[GW (G₀W₀@PBE)] GaN: calculated energy band gap = 3.1 eV [lab value: band gap 3.4 eV (hexagonal)]
[LDA] InP: me* = 0.03 m_e [lab value: electron mass 0.078 m_e (298 K)]
[PBEsol] TiSiC2 [P3m1, trigonal]: reciprocal of the direction-averaged inverse hole effective mass = 0.324 m_e, GH = 77.87 GPa, Young's modulus (Voigt–Reuss–Hill average) = 204.1 GPa, single-crystal elastic constant C11 = 347.9 GPa, single-crystal elastic constant C12 = 133.0 GPa
[r2SCAN] YTiGe [P4/nmm]: mean atomic volume = 21 Å³/atom [lab value: volume 20.85 Å³/atom (diffraction)]
[PBE] α-GeTe, under 1 GPa: mean atomic volume = 27 Å³/atom [lab value: GeTe (Fm-3m) at ambient pressure: volume 26.81 Å³/atom (diffraction)]
[PBEsol] Hf2RuC [P6_3/mmc, hexagonal]: bulk elastic modulus = 202 GPa
[PET-OMat-S (machine-learned potential)] Hf2VTiN4 [I4/mmm, tetragonal] (remark: not the ground state): min. optical phonon freq. at Γ (imag. as negative) = -25.73 cm⁻¹
[PBEsol] fluorite-type HgF2, under 1.5 GPa: min. optical phonon freq. at Γ (imag. as negative) = 202.3 cm⁻¹
[PBE] face-centered cubic Ti, ε_biax = +1.6% in the (111) plane: mean atomic volume = 18 Å³/atom [lab value: unstrained Ti (P63/mmc): volume 17.64 Å³/atom (diffraction)]
[PBEsol] cubic Li3Sb: GH = 27.93 GPa, Young's modulus (Voigt–Reuss–Hill average) = 65.80 GPa, single-crystal elastic constant C11 = 49.06 GPa, single-crystal elastic constant C12 = 26.57 GPa, single-crystal elastic constant C44 = 50.48 GPa
[HSE06] Ag2S [Pn-3m, cubic]: calculated energy band gap = 2.5 eV [lab value: Ag2S (α, P21/c): band gap 0.9 eV (bulk, approximate value)]
[PET-OMAD-S (machine-learned potential)] AlN: GH = 117.0 GPa, Young's modulus (Voigt–Reuss–Hill average) = 292.0 GPa, single-crystal elastic constant C11 = 369.8 GPa, single-crystal elastic constant C12 = 130.8 GPa, single-crystal elastic constant C13 = 93.86 GPa, single-crystal elastic constant C33 = 362.1 GPa [lab value: shear modulus 128 GPa (isotropic average), Young's modulus 340 GPa, C11 411 GPa (wurtzite, single crystal, Brillouin scattering), C12 145 GPa (wurtzite), C13 100 GPa, C33 395 GPa (hexagonal, single crystal, 298 K)]
[Tersoff (force field)] wurtzite ZnO [P63mc], at 2.5 GPa: mean atomic volume = 12 Å³/atom [lab value: ZnO (P63mc) at ambient pressure: volume 11.90 Å³/atom (298 K, diffraction)]
[PBE0@PBE] BaAlSiH [P3m1, trigonal], [0001] axis strained uniaxially by -0.8%: calculated direct gap Eg,dir = 2.291 eV
[r2SCAN+D4] Ba2N [R-3m, rhombohedral], ε_biax = +1.2% in the (0001) plane: average DOS within approximately ±0.2 eV of the Fermi level = 0.491 states/eV per atom, Fermi velocity averaged over the Fermi surface = 3.281 10⁵ m/s
[PBEsol] B2PSb [R3m, rhombohedral]: GH = 109.4 GPa, Young's modulus (Voigt–Reuss–Hill average) = 255.8 GPa, single-crystal elastic constant C11 = 280.7 GPa, single-crystal elastic constant C12 = 55.08 GPa, single-crystal elastic constant C13 = 42.37 GPa